Calculated properties

Calculations on anatase TiO2 (I41/amd) (at 4 GPa) with DFT (PBE) yield a static ε_r of 51.8. Experiment gives TiO2 (anatase, I41/amd) at ambient pressure a static permittivity of 31. With DFT (PBE), we obtain for YSc2In2N5 (Immm) (+1.6% biaxial strain in the (001) plane, other dimensions held) (remark: doubtful) a static ε_r of 95.4. With DFT (PBE), we obtain for calcite lutetium borate (lattice parameters set to InBO₃ values) a static ε_r of 13.9. With DFT (PBEsol), we obtain for HfZrO4 (P-4m2) (+0.8% biaxial strain in the (110) plane) a static ε_r of 71.1. When Hf0.5Zr0.5O2 (orthorhombic Pca2_1 (ferroelectric), Pca21) is measured, the static permittivity is 32 (film, 10 nm, 300 K, capacitance-electric field measurement). Calculations on yttrium scandium nitride (YSc₂N₃) (P3̄m1) with DFT (r2SCAN) (remark: doubtful) yield a static ε_r of 60.4. With DFT (PBE), we obtain for HfTiSi₂O₈ (I4̄m2) a static ε_r of 18.7. With DFT (PBEsol), we obtain for 4H-silicon carbide (P6₃mc) (uniaxial strain ∥ [0001]: -1%) a static ε_r of 10.5. Experimentally, unstrained SiC (4H, P63mc) has a static permittivity of 10 (300 K). Calculations on ordered W₀.₅Mo₀.₅Se₂ (Pmma) with PBE+D3(BJ) (remark: doubtful) yield a static ε_r of 14.0. With DFT (PBEsol), we obtain for spinel Y2CdS4 (Fd-3m) (+0.5% biaxial strain in the (001) plane) (remark: doubtful) a static ε_r of 14.4. With DFT (PBEsol), we obtain for Sn₃PtS₇Se (R3m) (remark: doubtful) a static ε_r of 13.7. Calculations on tetragonal scheelite NaO₄I (P = 3 GPa) with DFT (PBE) yield a static ε_r of 8.9. Experimentally, NaO4I (scheelite structure, I41/a) at ambient pressure has a static permittivity of 6.3 (polycrystal, 298 K). With AM05, we obtain for B1 sodium bromide a static ε_r of 7.1. In the lab, it shows a static permittivity of 6.4. Calculations on CsKCdSe2 (P-4m2) with DFT (PBEsol) (remark: doubtful) yield a static ε_r of 10.6. Calculations on wurtzite beryllium oxide (uniaxial strain ∥ [0001]: +3%) with DFT (PBEsol) yield a static ε_r of 7.3. When unstrained BeO (P63mc) is measured, the static permittivity is 6.7 (at 1 GHz). With DFT (PBE), we obtain for CdZnS2 (P3m1) (-0.75% uniaxial strain along [1-100]) (remark: doubtful) a static ε_r of 9.8. Calculations on Cs2AgSbCl6 double perovskite (Fm-3m) (+3% biaxial strain in the (001) plane) with DFT (PBEsol) yield a static ε_r of 18.1. Calculations on lithium silver fluoride (Li₂AgF₃) (P6₃/mcm) with DFT (PBE) yield a static ε_r of 15.5. Calculations on tin tungsten oxide (SnWO₅) (Pmc2₁) (uniaxial strain ∥ [001]: -1%) with DFT (PBEsol) yield a static ε_r of 8.8. Calculations on ordered Mg₀.₅Zn₀.₅O (R3̄m) (-0.8% (0001) biaxial strain) with DFT (PBE) yield a static ε_r of 17.3. Calculations on gallium aluminum phosphide (GaAl₂P₃) (P3m1) (lattice parameters set to GaAl₂As₃ values) with DFT (PBEsol) yield a static ε_r of 12.6. Calculations on antifluorite potassium sulfide with DFT-LDA yield a static ε_r of 5.7. With DFT (PBEsol), we obtain for chalcopyrite zinc silicon arsenide (ε_biax = -3% in the (100) plane, all other strains zero) (remark: doubtful) a static ε_r of 13.7. Calculations on Y2GeSiO7 (Cm) with DFT (PBEsol) yield a static ε_r of 10.1. Calculations on ScAlO₃ (scandium aluminate) (R3c) with DFT (PBEsol) yield a static ε_r of 15.3. Calculations on MgZn4O5 (C2/m) (-0.5% biaxial strain in the (001) plane) with DFT (r2SCAN) yield a static ε_r of 20.0. With DFT (r2SCAN), we obtain for ordered Sn₀.₂₅Si₀.₇₅C (P4̄3m) (uniaxial strain ∥ [111]: -1.6%) a static ε_r of 10.9. Calculations on rock-salt CaTe (Fm-3m) with DFT (PBEsol) yield a static ε_r of 12.4. Calculations on c-boron nitride (+1.5% (111) biaxial strain) with DFT (PBE) yield a static ε_r of 7.1. As measured, unstrained BN (zincblende, F-43m) has a static permittivity of 7.1. Calculations on chalcopyrite MgSiP2 (I-42d) (+3% biaxial strain in the (001) plane, other dimensions held) with DFT (PBE) yield a static ε_r of 11.9. With PW91, we obtain for ordered Sc₀.₅In₀.₅N (P4/mmm) (remark: doubtful) a static ε_r of 73.9. With DFT (PBEsol), we obtain for Li₃As (lithium arsenide) (P6₃/mmc) (lattice parameters set to Li₃Sb values) (remark: doubtful) a static ε_r of 17.2. Calculations on gallium indium oxide (GaInO₃) (R3m) with DFT (PBEsol) (remark: doubtful) yield a static ε_r of 22.8.